Simulation summary

Crystal	Space group	Case	experimental value	Method	Remark	m$_e$* [m₀]
PbGe$_4$Se$_3$Te$_2$	No. 160	+2.4% biaxial strain in the (0001) plane, other dimensions held	-	GGA-PBEsol	-	0.30
LuScAlN$_3$	No. 44	-	-	r²SCAN	doubtful	0.29
Ba$_3$ZrTi$_2$O$_9$	No. 35	at 10 GPa	-	GGA-PBEsol	-	0.56
tetragonal barium titanate	-	-	electron mass 6.5 m_e	GGA-PBE	-	0.65
MgPb$_3$O$_4$	No. 107	+1.5% biaxial strain in the (001) plane	-	GLLB-SC	-	0.49
strontium titanate	No. 221	on the lattice of SrSnO3	SrTiO3 (Pm-3m): electron mass 1.8 mₑ (roughly, a density-of-states mass, at light doping, below 9 K, from the electronic specific heat, on Nb-doped single crystals)	r²SCAN	-	0.68
Li$_2$NaAs	No. 225	-	-	GGA-PBE	-	0.29
GaAl$_2$As$_3$	No. 44	+1% biaxial strain in the (001) plane	-	rev-vdW-DF2	-	0.08
ordered GaP$_{0.5}$As$_{0.5}$	No. 156	-	-	GGA-PBEsol	-	0.08
ordered In$_{0.5}$Ga$_{0.5}$AlO$_3$	No. 8	+1.5% biaxial strain in the (010) plane	-	GGA-PBE	-	0.30
BiTaO4	Cmc21	+0.75% uniaxial strain along [100]	-	GGA-PBE	-	0.83
In$_3$Ga$_3$PAs$_5$	No. 25	-	-	r²SCAN	-	0.03
Sc$_4$In$_3$N$_7$	No. 12	+2% uniaxial strain along [010]	-	optB88-vdW	-	0.91
TiSi$_2$O$_6$	No. 5	+1% biaxial strain in the (100) plane	-	GGA-PBEsol	doubtful	5.03
AlIn$_2$Ga$_3$N$_6$	No. 8	-	-	GGA-PBE	-	0.12
ordered AlTe$_{0.5}$Se$_{0.5}$	No. 187	+1.5% shear strain between [11-20] and [0001]	-	PBE+D3(BJ)	doubtful	0.44
ordered Mg$_{0.25}$Cd$_{0.125}$Zn$_{0.625}$Se	No. 160	-2% biaxial strain in the (0001) plane	-	GGA-PBEsol	-	0.11
alumina	No. 160	-2.4% uniaxial strain along [0001]	-	GLLB-SC	-	0.42
ordered Sn$_{0.25}$Ge$_{0.25}$Si$_{0.5}$O$_2$	No. 35	-3% biaxial strain in the (001) plane	-	GGA-PBE	-	0.29
ZnInGaTe$_4$	No. 5	-1.5% biaxial strain in the (001) plane	-	GGA-PBEsol	doubtful	0.40
Al6MoO12	R-3	+3.38% shear strain between [11-20] and [1-100]	-	LDA	doubtful: the result may have an error that comes from the set-up or the analysis	4.36
ordered Sc$_{0.5}$In$_{0.25}$Al$_{0.25}$N	No. 47	-	-	AM05	-	0.27
Li$_2$SrGeS$_4$	No. 121	+1.6% biaxial strain in the (001) plane	-	PBE+D3	-	0.46
InS	P63/mmc	on the lattice of InSe	unstrained InS (orthorhombic, Pnnm): electron mass 0.4 m_e	r2SCAN+rVV10+SOC	-	0.18
double perovskite K$_2$LiScF$_6$	-	at 6 GPa	-	GGA-PBE	doubtful	6.39
GaAl$_2$N$_3$	No. 156	+3% uniaxial strain along [0001], other dimensions held	-	r2SCAN+D3(BJ)	-	0.25
h-boron nitride	No. 194	-	-	BLYP	-	0.53
TiZnCu2S4	Pmn21	-	-	r²SCAN	-	1.84
SiSSe	No. 156	-	-	PBE+D3(BJ)	-	0.32
AsNbO$_4$	No. 33	+2.4% uniaxial strain along [001], other dimensions held	-	GGA-PBE	-	2.66
sodium metathioborate	No. 14	+2.25% biaxial strain in the (001) plane	-	GGA-PBEsol	doubtful	1.06
BeCd$_2$HgTe$_4$	No. 6	+0.75% biaxial strain in the (010) plane	-	GGA-PBE	-	0.06